When RuMoCN in P-6m2 (at 4 GPa) is calculated with PBEsol, the volume is 9.8 Å³ per atom.
We ran PBE on GeSSe in Imma and found that its volume is 21.9 Å³ per atom.
When FePd2 in P-3m1 is calculated with PW91, the theoretical band gap is 0.00 eV.
When α-quartz O2Si (+2% strain applied along the [1-100] axis) is calculated with rigid-ion Morse (force field), the volume is 12.9 Å³ per atom. Experiment gives unstrained O2Si (P3121) a volume of 12.56 Å³/atom (diffraction).
When a two-dimensional (2D) nanosheet of ClGe2N (+1% equibiaxial in-plane strain) is calculated with HSE06@PBE, the electron affinity is 3.76 eV.
We ran HSE06@PBE on Al2AsP in P-4m2 (P-4m2 site ordering, fraction of unlike pairs = 67%) and found that its theoretical band gap is 1.93 eV.
When Si4TiZr in F222 (ε_biax = +1.6% in the (010) plane, all other strains zero) is calculated with r2SCAN, the mean distance to the nearest neighbour is 2.635 Å, the shortest distance from Si to its first shell of neighbours is 2.613 Å and the longest distance from Si to its first shell of neighbours is 3.339 Å.
When BiSbSe4Sn in R3m is calculated with rSCAN, the electron effective mass is 0.16 electron masses.
When MoNaO2 in R-3m (-1.2% isotropic strain within the (0001) plane) is calculated with PBEsol, the volume is 10.1 Å³ per atom.
When AsIInTl in Fmmm is calculated with PET-OMat-S (machine-learned potential) (remark: without LO-TO splitting), the highest zone-center phonon is 203 cm⁻¹.
We ran PBE on a two-dimensional (2D) nanosheet of GeMgSe3 (at the lattice parameters of CdGeSe3) and found that its density of states within about 0.2 eV of the Fermi level is 0.431 states/eV per atom.
We ran LDA on Cu3Au-type TiZn3 (-1% strain applied along the [110] axis) and found that its density of states within about 0.2 eV of the Fermi level is 0.739 states/eV per atom, its mean Fermi velocity is 3.567 10⁵ m/s, its energy relative to the unstrained cell is 0.406 meV/atom and its uniaxial stress, positive in tension is -0.923 GPa.
When Nb3WO8 in C2/m (-0.75% uniaxial strain along [010]) is calculated with PBEsol, the energy relative to the unstrained cell is 0.611 meV/atom and the uniaxial stress, positive in tension is -2.289 GPa.
When wurtzite CdS in P63mc is calculated with HSE06@PBE, the theoretical smallest direct gap is 2.082 eV. In experiments on it, the band gap is 2.42 eV (hexagonal).
We ran r2SCAN on Al2B3N3P2 in Cm (under an applied pressure of 15 GPa) and found that its theoretical smallest direct gap is 1.708 eV.
When bcc Ta is calculated with WC, the density of states within about 0.2 eV of the Fermi level is 1.318 states/eV per atom and the mean Fermi velocity is 6.083 10⁵ m/s.
We ran MACE-MPA-0 (machine-learned potential) on O6PbRu2Sr in I-42m (+0.5% isotropic strain within the (110) plane) and found that its energy relative to the unstrained cell is 0.434 meV/atom and its mean in-plane stress, positive in tension is 1.087 GPa.
We ran LDA on S2SeSn3 in P-3m1 (at the lattice parameters of Pb3S2Se) and found that its bulk modulus is 46 GPa.
We ran PET-OMAD-S (machine-learned potential) on N5Nb2Si2Zr in R3m and found that its elastic constant C11 is 395.8 GPa, its elastic constant C12 is 216.0 GPa, its elastic constant C13 is 153.9 GPa, its elastic constant C33 is 372.6 GPa and its elastic constant C44 is -319.5 GPa.
When C2MoSi in Amm2 (Pm site ordering, fraction of unlike pairs = 67%) is calculated with PBE, the volume is 11.9 Å³ per atom.
We ran EAM (force field) on FeNi4Pd2Pt in P4mm (+1.5% strain applied along the [001] axis) and found that its volume is 12.4 Å³ per atom.
We ran LDA on Hf3ZrN4 in Cmmm and found that its density of states within about 0.2 eV of the Fermi level is 0.326 states/eV per atom.
When LuO3Y in R32 is calculated with MACE-MPA-0+D3(BJ) (machine-learned potential) (remark: without LO-TO splitting), the highest zone-center phonon is 588 cm⁻¹.
We ran PBE on Co2Fe3Ni in P2/m (+1% isotropic strain within the (100) plane) and found that its density of states within about 0.4 eV of the Fermi level is 0.887 states/eV per atom, its spin polarisation near the Fermi level is -64.72 %, its largest spin moment on one atom is 2.781 μB, its energy relative to the unstrained cell is 2.137 meV/atom and its mean in-plane stress, positive in tension is 3.132 GPa.
When AlB2Cr2 MAB phase is calculated with r2SCAN+rVV10, the density of states within about 0.2 eV of the Fermi level is 0.483 states/eV per atom.
We ran MACE-MPA-0 (machine-learned potential) on GdO3Sc in P3m1 and found that its volume is 13.0 Å³ per atom. Experimentally, GdO3Sc (Pnma) has a volume of 12.47 Å³/atom (diffraction).
When TaNb3C4 in Pmmm is calculated with PBEsol, the density of states within about 0.2 eV of the Fermi level is 0.340 states/eV per atom.
We ran B3LYP on CdTe and found that its theoretical band gap is 1.90 eV. In the lab, it shows a band gap of 1.44 eV (cubic, direct).
We ran LDA on tetragonal Al3Zr (under an applied pressure of 5 GPa) and found that its volume is 16.0 Å³ per atom. Experimentally, Al3Zr (I4/mmm) at ambient pressure has a volume of 17.26 Å³/atom (diffraction).
When a two-dimensional (2D) nanosheet of In2SnTe4 is calculated with r2SCAN, the density of states within about 0.2 eV of the Fermi level is 0.221 states/eV per atom.
When Pb3SeTe2 in P-3m1 is calculated with PBEsol, the volume is 31.7 Å³ per atom.
When H2LaNiSn in P63/mmc (uniaxial strain ∥ [0001]: +3%, transverse dimensions constant) is calculated with r2SCAN, the density of states within about 0.2 eV of the Fermi level is 0.350 states/eV per atom, the energy relative to the unstrained cell is 4.390 meV/atom and the uniaxial stress, positive in tension is 3.027 GPa.